Computed values

compound & symmetry & measured & functional & result \\
\hline
Cu$_{3}$MnS$_{2}$Te$_{2}$ & Cmm2, #35 & - & r²SCAN + spin-orbit coupling & Te orbital magnetic moment (spin quantization axis along b) 0.036 μB; S orbital magnetic moment (spin quantization axis along b) -0.009 μB; orbital moment of Mn for a-axis magnetisation -0.011 μB; orbital moment of Te for a-axis magnetisation 0.029 μB; orbital moment of S for a-axis magnetisation -0.014 μB \\
CoCr$_{3}$Na$_{3}$Se$_{8}$ & R$\bar{3}$m, #166 & - & r²SCAN + spin-orbit coupling & Cr orbital magnetic moment (spin quantization axis along c) -0.005 μB; orbital moment of Cr for a-axis magnetisation -0.001 μB \\
Fe$_{6}$Ge$_{4}$Mg & R$\bar{3}$m, #166 & - & r²SCAN + spin-orbit coupling & Fe orbital magnetic moment (spin quantization axis along c) 0.061 μB; orbital moment of Fe for a-axis magnetisation 0.057 μB \\
paraelectric ISSb & - & a = 8.49, b = 4.16, c = 10.1 Å (diffraction, on the paper's own axes) & revTPSS & unit-cell parameter a 8.622 Å; b lattice parameter 4.076 Å; c-axis lattice parameter 10.333 Å \\